crystal & space group & system & functional & result & lab value \\
\hline
stibnite Sb2S3 & Pnma & - & B3PW91 & calculated widest gap near the Fermi level 2.144 eV; calculated gap between filled and empty levels 2.144 eV & band gap 1.7 eV (orthorhombic stibnite, single crystal, optical absorption) \\
monoclinic ordered ZrSe$_{1.5}$Te$_{0.5}$ & Cc, no. 9 & - & rev-vdW-DF2 & volume 27.5 Å³/atom & - \\
FePt2Ni & P4/mmm & Ir substituting for Ni, 1 in 8 & r2SCAN & lattice constant a 3.851 Å; lattice constant c 3.683 Å; mean distance from the doped site to its 12 nearest neighbours 2.709 Å; change in volume per atom 0.949 % & - \\
hexagonal intermetallic Rh$_{2}$Al$_{5}$ & P6$_{3}$/mmc, no. 194 & substitutional Ge on the Al site (GeAl) (next to 6 Al and 6 Rh), substitution level 1/20 & SCAN & density of states within about 0.4 eV of the Fermi level 0.218 states/eV per atom & - \\
Al2SiSe & I-42d & (110) surface, 10.1 Å film & SevenNet-l3i5 (machine-learned potential) & surface energy 0.56 J/m2 & - \\
cubic intermetallic WRh$_{3}$ & Pm-3m, no. 221 & - & vdW-DF3-opt2 & density of states within about 0.2 eV of the Fermi level 0.764 states/eV per atom; mean Fermi velocity 3.796 10⁵ m/s & - \\
intermetallic Zr$_{2}$MnRh & - & (110)-oriented slab, ~11 Å thick, outermost Mn replaced by Ni & HSE06 & work function 3.98 eV & - \\
tetragonal Ba$_{2}$CuZnO$_{4}$ (barium copper zinc oxide) & P4/mmm, no. 123 & neutral vacancy on the O sublattice (VO) (5-fold site), 32-atom simulation cell & EV93 & density of states within about 0.4 eV of the Fermi level 0.111 states/eV per atom & - \\